compound, symmetry, case, functional, result, expt.
ordered Ba₀.₅Ca₀.₅TaO₃, No. 123, at 10 GPa, r²SCAN, N(E) within ~0.2 eV of E_F 0.228 states/eV per atom, -
ordered In₀.₆Al₀.₂Ga₀.₂As, No. 8, +1% uniaxial strain parallel to [010], HSE06@PBE, computed band gap E_g 0.81 eV, -
K₂Au₃, No. 71, (001)-plane biaxial strain: +3.6%, PBEsol, average volume per atom 27.5 Å³ per atom, unstrained K2Au3 (Immm): volume 27.04 Å³/atom (diffraction)
ordered Ge₀.₅Si₂.₅N₄, No. 6, (001)-plane biaxial strain: -3%, HSE06@PBE, computed band gap E_g 5.66 eV, -